Simulation summary

Formula	Space group	System	Method	Remark	Theoretical band gap [eV]	lab value
GeW4Se10	P-3m1	on the lattice of HfW4Se10	GFN1-xTB (tight binding)	-	0.0	-
Ca1 I1 N1 Sr1	#187	P3m1 order with 100% unlike pairs	PBEsol	-	2.1	-
MoS2	Pa-3	at 2 GPa	HSE06	-	0.0	-
B1 Co6 Ge2	#189	-	r2SCAN	-	0.0	-
N3 Nb2 Ta1	#71	-	LDA	-	0.0	-
Co2 Fe3 Mn6 Ni1	#8	+1.5% biaxial strain in the (001) plane	HSEsol	-	0.0	-
Ba2Bi2O5	Ima2	-4.5% biaxial strain in the (001) plane	DD-r2SCANH	-	2.7	-
cubic perovskite lead metastannate	-	-	PBEsol	doubtful: two programs disagree under PBEsol	1.4	PbSnO3 (Fd-3m): band gap = 2.8 eV (powder, UV-vis diffuse reflectance)
Hf2 S2 Se4 Ti1	#156	-	HSE06+D3	-	0.5	-
Fr9Bi2Sb	Immm	-	PBEsol	-	0.0	-
Bi1 Cd2 In1 O6	#146	-	LDA	-	0.0	-
Mg1 Pb3 Se4	#215	-	DD-r2SCANH	-	1.6	-
B20 cobalt monogermanide	#198	+1.5% biaxial strain in the (111) plane, other dimensions held	HSE06	-	0.0	unstrained CoGe (P213): band gap = 0 eV (metallic, no gap)
ZrPt2Si3	I4/mmm	-	r2SCAN	-	0.0	-
Ba2 La1 O6 Ru1	#148	+1% uniaxial strain along [0001]	evGW@r2SCAN	-	2.5	-
Ag2CdSnTeS2Se	Cm	-	SCAN0	-	1.6	-
strontium manganese trioxide	#167	spins alternating (0001) planes	PBEsol	-	0.5	SrMnO3 (4H hexagonal perovskite, P63/mmc): band gap = 2.5 eV (film, UV-Vis transmission)
PdCo2Sn4	C2/m	+1.6% biaxial strain in the (100) plane	HSE06	-	0.0	-
Ni3 Sb1	#194	-	r2SCAN	-	0.0	-
Pd5 Pt1	#189	-	HSE12s	-	0.0	-
RbMgIrCl6	P312	-	HSE06	-	3.9	-
W4MoGe3	I4/mcm	-	HSE06	-	0.0	-
B3 N2 P2 Sb1	#156	-	r2SCAN+D4	-	0.0	-
Ti6IrS2	P-62m	-	rMS-RPBEl	-	0.0	-